* FeNi2 [Cmcm], (001) surface, 3.5 Å film: r2SCAN vacuum work function 4.69 eV
* RbCdInBr<sub>6</sub> [P312]: PBEsol ΔH<sub>f</sub> -1.20 eV per atom
* Hf<sub>4</sub>NbC<sub>4</sub>N [R-3m], point defect Zr<sub>Hf</sub> (next to 6 C), 1 out of 16: r2SCAN DOS near E<sub>F</sub> (about ±0.4 eV) 0.215 states/eV per atom
* trirutile-type nickel tantalate: r2SCAN average volume per atom 11.3 Å3/atom; vs observed: volume 11.33 Å³/atom (diffraction)
* TaS<sub>2</sub> (tantalum disulfide) [R-3m], point defect Mn<sub>Ta</sub>, 1 out of 8: HSE06 (remark: doubtful: it includes the strain energy of another functional's geometry) ΔE<sub>sub</sub> 1.36 eV
* In5Al3Sb8 [Cm], neutral Sb interstitial, 48-atom cell: r2SCAN calculated electronic gap between occupied and empty levels 0.000 eV
* Sr2In2O5, (100) film, about 14 Å thick (on the ordered crystal's own axes): TASK calculated E<sub>gap</sub> 2.78 eV
* SrMg4La5 [P4/mmm], neutral Mg-on-La antisite (13-fold site), 40-atom cell, from the pure elements: PBEsol (remark: doubtful) E<sub>f</sub> 0.04 eV
* Cr<sub>3</sub>CN(110) surface [Cmcm], 10.5 Å slab: PBEsol γ<sub>surf</sub> 2.95 J/m^2
* LaTiAlGe<sub>2</sub> [I-4m2]: PBEsol calculated E<sub>gap</sub> 0.00 eV
* InGa3N2As2 [Cmm2], O substituting for N, 1 in 8: HSE06 DOS near E<sub>F</sub> (about ±0.4 eV) 0.075 states/eV per atom
* ZrTi<sub>3</sub>C<sub>2</sub> [P-3m1]: LDA DOS near E<sub>F</sub> (about ±0.4 eV) 0.887 states/eV per atom
* CuBSSe(010) surface [Cc], 3.6 Å slab: r2SCAN calculated smallest direct gap 1.928 eV
* LaSe<sub>2</sub> (lanthanum diselenide) [C2/m]: r2SCAN+SOC calculated largest gap near E<sub>F</sub> 1.553 eV, calculated electronic gap between occupied and empty levels 1.553 eV; vs observed: LaSe2 (P21/c): band gap 1.06 eV (film, optical transmission)
* BaRuP [P4/nmm], (101) surface, 11.2 Å film: PBEsol+DMFT calculated E<sub>gap</sub> 0.00 eV
* BaPtTeO6 [P312]: HSE06 average volume per atom 15.4 Å3/atom
* Sn<sub>3</sub>PtS<sub>6</sub>Se<sub>2</sub> [P3m1]: rVV10 calculated electronic gap between occupied and empty levels 0.093 eV
* Pb<sub>5</sub>Se<sub>2</sub>Te<sub>3</sub>(100) surface [I4/mmm], 4.5 Å slab: HSE12 calculated smallest direct gap 2.042 eV
* TiIr<sub>2</sub>Ga [P4/mmm]: optB88-vdW DOS near E<sub>F</sub> (about ±0.4 eV) 0.580 states/eV per atom
* LaCo<sub>2</sub>Zn<sub>5</sub>(010) surface [Immm], 10.8 Å slab: LDA DOS near E<sub>F</sub> (about ±0.2 eV) 0.568 states/eV per atom
* A15 Mo<sub>3</sub>Ir: r2SCAN+rVV10 DOS near E<sub>F</sub> (about ±0.4 eV) 1.064 states/eV per atom
* Hf<sub>3</sub>Zr<sub>3</sub>C<sub>2</sub>N<sub>4</sub> [P3m1], neutral point defect V<sub>Zr</sub> (site 3 of 3), relative to the pure elements, supercell of 36 atoms: vdW-DF3-opt1 (remark: doubtful: it includes the strain energy of another functional's geometry) E<sub>f</sub> 5.40 eV
* InAl3P2As2 [P-4m2], neutral Al vacancy (next to 4 P), 32-atom cell, from the pure elements: r2SCAN E<sub>f</sub> 5.21 eV
* Ir<sub>2</sub>Ni<sub>5</sub>Ga [Fmmm]: SevenNet-l3i5 (machine-learned potential) lowest optical-branch frequency at the BZ center (negative for an imaginary mode) 82.13 1/cm
* Pt<sub>3</sub>PdNi<sub>4</sub> [P4mm]: PBEsol+DMFT largest local d moment surviving at long times in the paramagnet 0.509 μB, maximum instantaneous local moment of a d shell 1.069 μB, effective mass enhancement 1.802
* Y<sub>2</sub>Hf<sub>2</sub>N<sub>3</sub> [C2/m]: SevenNet-0 (machine-learned potential) bulk modulus B 164 GPa
* Ru<sub>2</sub>Cl<sub>5</sub>Br [Amm2], point defect Te<sub>Cl</sub> (site 1 of 3), 1 out of 20: rVV10 ΔE<sub>sub</sub> 1.05 eV
* In3N2P [P1], Ge substituting for N (site 3 of 4), 1 in 8: r2SCAN+D3(BJ)-ATM calculated electronic gap between occupied and empty levels 0.000 eV
* Zr<sub>2</sub>Ta<sub>3</sub>Si<sub>4</sub> [P2<sub>1</sub>/c], neutral point defect V<sub>Si</sub> (next to 1 Si, 5 Ta and 3 Zr), 36-atom host supercell: r2SCAN+rVV10 DOS near E<sub>F</sub> (about ±0.4 eV) 0.299 states/eV per atom
* Al<sub>3</sub>BP<sub>3</sub>As [Pmm2]: PBEsol calculated E<sub>gap</sub> 0.44 eV
* ScAsS(100) surface [P4/nmm], 5.5 Å slab: HSE06 vacuum work function 4.95 eV
* LiVPO5 [Pnma]: PBEsol largest on-site spin moment 0.967 μB